DFT results

With r2SCAN, we obtain for a (11-20)-oriented CSi4 surface in #160 (slab thickness = 3.5 Å) a ⟨d_NN⟩ of 2.019 Å, a vertical distance between the film's topmost and bottommost nuclei of 2.729 Å and a shortest nearest-neighbor distance of 1.765 Å. With revPBE, we obtain for a (11-20)-oriented delafossite copper indium oxide surface in #166 (slab thickness = 8.3 Å) an ionization potential (IP) of 4.24 eV. With PBEsol, we obtain for Al substituting for Fe (Al_Fe) in CoFe in #166 (on 1 of 16 sublattice sites) a lattice parameter along the a axis of 2.494 Å, a c of 12.08 Å, an average nearest-neighbor distance at the 12-coordinate dopant site of 2.504 Å and a relative change in volume per atom of 0.086 %. Calculations on a (100)-oriented As2GaIn2N surface in #44 (slab thickness = 3.9 Å) with PBE yield a ⟨d_NN⟩ of 2.154 Å, a vertical distance between the film's topmost and bottommost nuclei of 3.029 Å and a shortest nearest-neighbor distance of 1.857 Å. Calculations on HfSi4Ti in #22 with PBE yield a density of states within about 0.2 eV of the Fermi energy of 0.352 states/eV per atom. With PBE, we obtain for the neutral Ga vacancy (V_Ga) in GaIn2P3 in #156 (24-atom cell, chemical potentials of the pure elements) (remark: doubtful: it includes the strain energy of another functional's geometry) an energy of formation of 3.77 eV. With PBEsol, we obtain for a (010)-oriented B2FeNi surface in #38 (slab thickness = 7.1 Å) a work function Φ of 4.82 eV. With LDA, we obtain for a (111)-oriented diamond cubic silicon surface (9.5 Å layer with hydrogen surface passivation) a γ (relative to bulk and molecular H2) of 0.115 J/m^2. With PBE, we obtain for a neutral O interstitial in CsKBr2 in R-3m (28-atom cell) a largest host-atom relaxation distance of 0.458 Å. With r2SCAN, we obtain for C2GeSi2Sn2Ti in #156 a magnetic moment per atom of 0.30 μB per atom. With rev-vdW-DF2, we obtain for the neutral Ge vacancy (V_Ge) in GeRuS in #31 (supercell size: 24 atoms) a calculated ε(lowest unoccupied) − ε(highest occupied) of 0.000 eV. Calculations on the (010) surface of AgBiO2 in C2/m (8.8 Å film) with PBEsol yield a γ_surf of 0.37 J/m^2. With PBEsol, we obtain for the neutral Mo vacancy (Vac_Mo) in MoN2V in #164 (supercell size: 36 atoms) a density of states within about 0.4 eV of the Fermi energy of 0.440 states/eV per atom. With PBE+D3(BJ), we obtain for a sheet of NbS4Sn in #12 (1-layer slab) a density of states within about 0.2 eV of the Fermi energy of 0.463 states/eV per atom. Calculations on Se substituting for Sb in zinc-blende GaSb in F-43m (1 in 16) with PET-OMat-S (machine-learned potential) yield a substitutional energy of -0.37 eV. Calculations on a (001)-oriented AlN3Sc2 surface in #71 (slab thickness = 4.6 Å) with PBE yield a ⟨d_NN⟩ of 2.096 Å, a vertical distance between the film's topmost and bottommost nuclei of 2.915 Å and a shortest nearest-neighbor distance of 2.071 Å. Calculations on O substituting for F (O_F) in CaCrF4 in #140 (on 1 of 16 sublattice sites) with r2SCAN yield a calculated largest gap near E_F of 1.061 eV and a calculated ε(lowest unoccupied) − ε(highest occupied) of 1.061 eV. Calculations on a neutral P-on-Al antisite (next to 1 As and 3 Sb) in Al4P2AsSb in R3m (32-atom cell, from the pure elements) with PET-MAD-S 1.6 (machine-learned potential) yield an energy of formation of 1.66 eV. With PBE, we obtain for Br5Cs2IPb2 in #139 a harmonic average of the effective mass of holes over crystal directions of 0.176 mₑ, a G_H of 7.73 GPa, a Young's modulus (Voigt–Reuss–Hill average) of 20.25 GPa, a highest Γ-point phonon frequency of the simulation cell of 150.9 1/cm, a polycrystalline Poisson's ratio ν (Hill average) of 0.311 and a longitudinal wave velocity of the polycrystalline aggregate of 2.505 km s⁻¹. With r2SCAN, we obtain for a (100)-oriented MoSi4W surface in #12 (slab thickness = 15.6 Å) a density of states within about 0.2 eV of the Fermi energy of 0.206 states/eV per atom. With PBEsol, we obtain for the neutral Cd vacancy (V_Cd) (site 6 of 6) in Cd6SSe4Te in #156 (supercell size: 36 atoms) (remark: doubtful: the moment doesn't fit the electron count, so bands are partly filled on this k-mesh) a calculated largest gap near E_F of 0.346 eV and a calculated ε(lowest unoccupied) − ε(highest occupied) of 0.000 eV. With r2SCAN, we obtain for Cd2HgS3 in #156 a calculated bandgap energy of 0.61 eV. Calculations on the (11-20) surface of In3NP2 in P3m1 (7.9 Å film) with PBEsol yield a γ_surf of 0.53 J/m^2. With vdW-DF-cx, we obtain for Pb substituting for In (Pb_In) in Ga3InSe3Te in #156 (on 1 of 4 sublattice sites) (remark: doubtful: the moment doesn't fit the electron count, so bands are partly filled on this k-mesh) a net μ_spin per cell of 0.540 μB and a highest spin moment of any atom of 0.099 μB. With LDA, we obtain for a neutral Sn-on-S antisite (Sn_S) in PbSSeSn in #160 (28-atom cell, chemical potentials of the pure elements) (remark: doubtful: it includes the strain energy of another functional's geometry) an energy of formation of 2.20 eV. Calculations on SbSeI in Pnma with HSE06@PBE yield a calculated largest gap near E_F of 1.956 eV and a calculated ε(lowest unoccupied) − ε(highest occupied) of 1.956 eV. In experiments on SbSeI (Pnma), the band gap is 1.7 eV (powder, diffuse reflectance). Calculations on Sn substituting for P (Sn_P) in beta-chromium(III) phosphate (16.7% Sn-doped) with r2SCAN (remark: not the ground state) yield a net μ_spin per cell of 17 μB and a highest spin moment of any atom of 2.844 μB. Calculations on AgLi3 in #225 with vdW-DF-cx yield a density of states within about 0.4 eV of the Fermi energy of 0.367 states/eV per atom. With SevenNet-0 (machine-learned potential), we obtain for the (010) surface of HfZrO4 in P21/m (3.6 Å film) a γ_surf of 0.85 J/m^2. Calculations on InAlSb2 in P3m1 with PET-OMat-S (machine-learned potential) yield a V/N of 33.3 Å^3/atom. Calculations on a (11-20)-oriented Pb3S2Se surface in #164 (slab thickness = 4.2 Å) with HSE06 yield a calculated bandgap energy of 2.34 eV. With PET-OMat-S (machine-learned potential), we obtain for a (001)-oriented rutile vanadium dioxide surface in #136 (slab thickness = 4.2 Å) a γ_surf of 1.67 J/m^2.